formula & symmetry & case & theory & remark & result & observed \\
\hline
Sc$_{4}$As$_{3}$S & Cmmm, orthorhombic & - & r2SCAN with the coupling to phonons & - & γ (r2SCAN, with SOC correction if any) 5.26 mJ/(mol K²) & - \\
Ba$_{5}$Sb$_{2}$O$_{2}$ (100) surface & Ima2, orthorhombic & - & r2SCAN+rVV10 & - & surface energy γ 0.50 J m⁻² & - \\
CaMg$_{2}$As$_{2}$ & P$\bar{3}$m1, trigonal & - & r2SCAN+rVV10 & - & mass density 3.43 g/cm^3; energy relative to competing phases -112 meV per atom; atomisation energy per atom 3.53 eV per atom & density 3.4 g/cm³ (Al2CaSi2 type, X-ray density) \\
CdSbSe$_{2}$Cl & Pnma, orthorhombic & - & r2SCAN+rVV10, without spin-orbit coupling, over all directions & - & m$_{e}$* 0.36 m₀ & - \\
wurtzite GaAs & P63mc & - & G0W0@r2SCAN (with r2SCAN's spin-orbit coupling added) & - & theoretical lowest direct energy gap at the G0W0 level including spin–orbit interaction 1.35 eV; theoretical offset of the smallest direct gap above the band gap in G0W0 with SOC 0.00 eV & - \\
Mo$_{3}$B & Cmcm, orthorhombic & - & r²SCAN & - & incompressibility 287 GPa & - \\
PrRuAl$_{4}$ & Pmma, orthorhombic & - & r²SCAN & - & rigidity modulus 62 GPa; modulus of elasticity 153 GPa & - \\
La$_{4}$As$_{3}$Se & Cmmm, orthorhombic & - & r²SCAN & - & formation energy from the elements -1.99 eV per atom & - \\
CaNdCoO$_{4}$ & I4mm, tetragonal & - & r2SCAN+U & - & formation energy from the elements -2.72 eV per atom & - \\
TiV2O4 & Cmmm & (201) surface & r2SCAN+rVV10 & - & valence band maximum below the vacuum level 3.10 eV & - \\
FeHfCl$_{6}$ & P$\bar{3}$1c, trigonal & - & r2SCAN+U+rVV10 & - & volume per atom 24.8 Å³/atom & volume 25.10 Å³/atom (diffraction) \\
Sr$_{2}$Pt$_{6}$Zn$_{3}$ & R$\bar{3}$c, rhombohedral & - & Meep, on r2SCAN & - & 365 nm extinction ratio as a wire-grid polarizer 27.6 dB; transmittance of the wire-grid polariser at a wavelength of 365 nm 66 % & - \\
Sc6GeTe5 & C2/m & - & r2SCAN+rVV10 & - & incompressibility 68 GPa & - \\
YHfN$_{2}$ (10$\bar{1}$4) surface & R$\bar{3}$m, rhombohedral & - & r²SCAN & - & surface energy γ 1.41 J m⁻² & - \\
1T-chromium ditelluride & - & - & r2SCAN+rVV10 & the magnetic order is undecided & net magnetization 0.85 μB per atom & saturation moment per atom 0.5667 μB \\
LiCa$_{2}$FeN$_{2}$ & P4$_{2}$/mnm, tetragonal & - & r2SCAN, with HSE06's ε∞ & - & static dielectric constant κ 16.5 & - \\